DFT results

crystal & space group & case & theory & result & experiment \\
\hline
BiCaBaBr & R-3m & - & hybrid DFT (HSE06) & calculated minimum direct band gap 2.463 eV & - \\
C8H6O4S2W & P-1 & - & r2SCAN+D3(BJ) & calculated minimum direct band gap 1.999 eV & - \\
CaF2 & P63/mmc & at 12 gigapascals & hybrid DFT (HSE06) & calculated minimum direct band gap 8.827 eV & CaF2 (Fm-3m) at ambient pressure: smallest direct gap = 12.1 eV (far-UV reflectance) \\
Si2C3 & C2/m & +1% uniaxial strain along [100] & B1WC & calculated minimum direct band gap 2.700 eV & - \\
famatinite-type In0.75Ga0.25As & - & ε_[001] = +1.5%, uniaxial & DFT (r2SCAN) & calculated minimum direct band gap 0.157 eV & unstrained In0.75Ga0.25As (alloy, F-43m): band gap = 0.57 eV (13 K, photoluminescence) \\
CsKPb2As2 & P3m1 & - & hybrid DFT (HSE06) & calculated minimum direct band gap 0.897 eV; direction-averaged hole mass mh (harmonic mean) 0.385 mₑ & - \\
Hf2Sn3S2Se8 & P3m1 & - & rev-vdW-DF2 & calculated minimum direct band gap 0.776 eV & - \\
ZrPbLa2O6 & R3 & - & DFT-LDA & calculated minimum direct band gap 3.050 eV & - \\
PbGe3Te4 & R3m & - & hybrid DFT (HSE06) & calculated minimum direct band gap 1.062 eV; 50th-percentile optical transition energy 2.676 eV & - \\
Al3B4N7 & R3m & - & DFT (r2SCAN) & calculated minimum direct band gap 4.665 eV & - \\
In2O3 & Cmc21 & - & hybrid DFT (HSE06) & calculated minimum direct band gap 2.710 eV & In2O3 (cubic, Ia-3): band gap = 2.8 eV (direct) \\
C2H8N6NiS2 & P21/c & at 2 gigapascals & MGGAC & calculated minimum direct band gap 2.130 eV & - \\
hexaiodobenzene (C6I6) & - & biaxially strained by -2.25% in the (001) plane, cell otherwise fixed & TPSSh & calculated minimum direct band gap 1.993 eV & - \\
SnBa6O8 & Fm-3m & - & evGW@r2SCAN & calculated minimum direct band gap 3.012 eV & - \\
ordered CdS0.6Se0.4 & Cm & - & PBE0 & calculated minimum direct band gap 2.448 eV & - \\
C20H18 & C2 & - & HSE06+D3(BJ) & calculated minimum direct band gap 4.107 eV & - \\
Mg2Zn2SiGeO8 & Cm & at 12 GPa & DFT-LDA & calculated minimum direct band gap 2.246 eV & - \\
ordered Mg0.5Cd0.25Zn0.25S & Cm & at 3 gigapascals & hybrid DFT (HSE06) & calculated minimum direct band gap 3.402 eV & - \\
Al5InAs5Sb & Cm & lattice parameters set to InAl5P5Sb values & hybrid DFT (HSE06) & calculated minimum direct band gap 1.653 eV & - \\
ordered GaAs0.4Sb0.6 & I-4m2 & ε_[110] = +1.6%, uniaxial & r2SCANh & calculated minimum direct band gap 0.712 eV & - \\
CdAgTlS2 & P2/c & - & evGW@r2SCAN & calculated minimum direct band gap 2.720 eV & - \\
C4Cl3CoO4Pb & R3 & - & DFT-LDA & calculated minimum direct band gap 1.970 eV & - \\
ordered In0.4Al0.6As0.2P0.8 & R3m & ε_biax = +1.6% in the (0001) plane & M08-HX & calculated minimum direct band gap 4.180 eV & - \\
GaPbInF6 & P312 & - & hybrid DFT (HSE06) & calculated minimum direct band gap 4.317 eV; 50th-percentile optical transition energy 8.309 eV & - \\
ordered Cd0.5Hg0.5S0.25Se0.5Te0.25 & Amm2 & - & hybrid DFT (HSE06) & calculated minimum direct band gap 0.204 eV & - \\
SbInO3 & Pnma & - & hybrid DFT (HSE06) & calculated minimum direct band gap 3.042 eV & - \\
Ag2HgGeSSe3 & Cm & - & CAM-B3LYP & calculated minimum direct band gap 3.104 eV & - \\
antifluorite Mg2Sn & Fm-3m & - & DFT (r2SCAN) & calculated minimum direct band gap 2.017 eV & smallest direct gap = 1.2 eV \\
TaGaO4 & P1 & - & hybrid DFT (HSE06) & calculated minimum direct band gap 4.567 eV & - \\
TaBiSr2O6 & Amm2 & - & HSE06@PBE & calculated minimum direct band gap 4.774 eV & - \\
GeSiCSn & I212121 & ε_[010] = +1%, uniaxial & HSEsol & calculated minimum direct band gap 1.392 eV & - \\
RbIBr & Cm & - & HISS & calculated minimum direct band gap 2.179 eV & - \\